DFT results

Calculations on BaPbS2O6 (P21/m) with B3LYP (remark: doubtful: it includes the strain energy of another functional's geometry) yield a mixing enthalpy with respect to Pnma PbSO3 and Pnma BaSO3 of 4.516 meV per atom.
Calculations on FeCo3(100) surface (P2/m, monoclinic) (8.4 Å thin film) with DFT (PBE) yield a net magnetization of 1.93 μB per atom.
Calculations on YGaAl2N4 (C2/m) with DFT-LDA (remark: doubtful: it includes the strain energy of another functional's geometry) yield a ΔHf of -1.25 eV/atom.
Calculations on a sheet of PdTiMoS6 (Cm) (1 layer) with optB88-vdW (remark: doubtful: it includes the strain energy of another functional's geometry) yield a ΔHf of -0.82 eV/atom.
Calculations on a 2D form of orthorhombic molybdic oxide (1-layer) with rev-vdW-DF2 yield a ΔHf of -2.05 eV/atom.
With DFT (PBE), we obtain for TaVN2(100) surface (Imm2, orthorhombic) (8.6 Å thin film) a WF of 4.27 eV.
As measured, Ga2Te5 (I4/m) has a smallest direct gap of 1.36 eV (film, optical absorption corrected for scattering). With r2SCAN meta-GGA, we obtain for a neutral Ga vacancy in Ga2Te5 (I4/m) (28-atom cell) a theoretical largest energy gap near the Fermi level of 1.180 eV and a theoretical energy separation between the highest filled and lowest empty states of 0.000 eV.
With DFT (PBE), we obtain for TiTaSi2(100) surface (Immm, orthorhombic) (5.4 Å thin film) a γ_surf of 2.01 J/m².
With DFT (PBEsol), we obtain for SnGeSeTe(010) surface (Cm, monoclinic) (4.2 Å thin film) a valence band maximum below the vacuum level of 4.56 eV.
With optB88-vdW, we obtain for zinc-blende SnC (F-43m) a V/N of 16.7 Å³ per atom.
Calculations on Pd_{Pt} in sperrylite (platinum diarsenide) (1/8 substitution) with PET-OMat-S (machine-learned potential) yield an energy of substitution of 0.58 eV.
Calculations on LaY4N5(11-20) surface (R-3m, rhombohedral) (5.3 Å thin film) with DFT (PBE) yield a mean distance to the closest neighbouring atom of 2.342 Å, a slab thickness between the outermost nuclei of 3.575 Å and a shortest interatomic distance d_min of 2.234 Å.